Calculations on CsLiSnCl₆ (P312) with MACE-MPA-0+D3(BJ) (machine-learned potential) yield a volume of 31.9 Å³ per atom.

Calculations on Tl₂HgSnTe₄ (I4̄2m) with DFT-PBEsol yield a volume of 31.2 Å³ per atom. In the lab, it shows a volume of 31.54 Å³/atom (175 K, diffraction).

Calculations on YScO₄ (Cm) with DFT (r2SCAN) yield a volume of 11.8 Å³ per atom.

With PET-MAD-S 1.6 (machine-learned potential), we obtain for NaLi₂WO₃F₃ (R3) a volume of 11.2 Å³ per atom.